{"compound": "Ge3Si", "space_group": "P-4m2", "system": "+3% biaxial strain in the (001) plane", "method": "PBE0", "computed bandgap [eV]": 1.12}
{"compound": "NaCl", "experimental value": "band gap = 8.5 eV", "method": "HSE06@PBE", "computed bandgap [eV]": 6.49}
{"compound": "defect chalcopyrite HgGa2Se4", "experimental value": "band gap = 1.95 eV (single crystal, photoelectric measurements)", "method": "GGA-PBEsol", "computed bandgap [eV]": 0.92}
{"compound": "rutile SnO2", "space_group": "#136", "system": "initial structure: rutile", "experimental value": "band gap = 3.6 eV (tetragonal)", "method": "HSE06 hybrid DFT", "computed bandgap [eV]": 2.73}
{"compound": "W2NiB2", "space_group": "#71", "method": "GGA-PBEsol", "computed bandgap [eV]": 0.00}
{"compound": "ordered Sc0.5In0.5N", "space_group": "#129", "method": "GGA-PBEsol", "computed bandgap [eV]": 0.40}
{"compound": "CdHgSeTe", "space_group": "#160", "method": "GGA-PBE", "computed bandgap [eV]": 0.00}
{"compound": "Al", "space_group": "#139", "experimental value": "Al (Fm-3m): band gap = 0 eV (a metal, no gap)", "method": "rSCAN", "computed bandgap [eV]": 0.00}
{"compound": "CdZn2S2Se", "space_group": "#119", "method": "HSE06@PBE", "computed bandgap [eV]": 2.37}
{"compound": "ZrAl3", "space_group": "Pm-3m", "system": "on the lattice of ZrIr3", "experimental value": "unstrained ZrAl3 (tetragonal, I4/mmm): band gap = 0 eV (a metal, no gap)", "method": "DFT-LDA", "computed bandgap [eV]": 0.00}
{"compound": "ordered Ga0.25Al0.75N", "space_group": "#156", "experimental value": "Ga0.25Al0.75N (alloy, wurtzite, P63mc): band gap = 5.25 eV (film, 300 K, deep-UV photoluminescence)", "method": "PBE0", "computed bandgap [eV]": 5.43}
{"compound": "CaGaSnH", "space_group": "#156", "method": "HSE06@PBE", "computed bandgap [eV]": 0.71}
{"compound": "GaAl2N3", "space_group": "#156", "experimental value": "GaAl2N3 (alloy, P63mc): band gap = 4.87 eV (film, optical transmittance and reflectance)", "method": "PBEsol0", "computed bandgap [eV]": 4.95}
{"compound": "Nb3Ag", "space_group": "#221", "system": "cell parameters taken from W3Ag", "experimental value": "unstrained Nb3Ag (phase not stated): band gap = 0 eV (a metal, no gap)", "method": "r2SCAN meta-GGA", "computed bandgap [eV]": 0.00}
{"compound": "cubic CdF2", "experimental value": "band gap = 8.0 eV (approximate value)", "method": "HSE06 hybrid DFT", "computed bandgap [eV]": 5.22}
{"compound": "ScIn2AlN4", "space_group": "#65", "method": "PBE0", "computed bandgap [eV]": 2.94}